First-principles data

At the DFT-r2SCAN level, scheelite-type calcium selenate shows a mean atomic volume of 12.5 Å³/atom.

At the DFT-HSE06 level, Sc4CSb2 [I4/mmm] shows a mean atomic volume of 20.8 Å³/atom.

According to MEAM (force field), CoCu11 [C2/m] (+1.5% biaxial strain in the (010) plane) has a mean atomic volume of 12.0 Å³/atom.

At the BEEF-vdW level, Cu<sub>9</sub>In<sub>2</sub>Ge [P4/mmm, tetragonal] ((110)-plane biaxial strain: -1%) shows a mean atomic volume of 14.1 Å³/atom.

At the DFT-r2SCAN level, Ta<sub>5</sub>Ga<sub>3</sub> [I4/mcm, tetragonal] ((110)-plane biaxial strain: -0.8%) shows a mean atomic volume of 16.4 Å³/atom.

According to MACE-MPA-0 (machine-learned potential), BaAl<sub>2</sub>ZrO<sub>6</sub> [P2<sub>1</sub>/c, monoclinic] ((001)-plane biaxial strain: -1.2%) has a mean atomic volume of 14.1 Å³/atom.

According to DFT-PBEsol, Ag<sub>2</sub>SnBiTe<sub>4</sub> [Imma, orthorhombic] (Imma site ordering, fraction of unlike pairs = 62%) has a mean atomic volume of 27.7 Å³/atom.

At the r2SCAN+rVV10 level, C<sub>4</sub>H<sub>8</sub>Cl<sub>2</sub>N<sub>8</sub>Zn [P2<sub>1</sub>/c, monoclinic] (pressure: 6 GPa) shows a mean atomic volume of 9.3 Å³/atom. Experiment gives C4H8Cl2N8Zn (P21/c) at ambient pressure a volume of 12.12 Å³/atom (293 K, diffraction).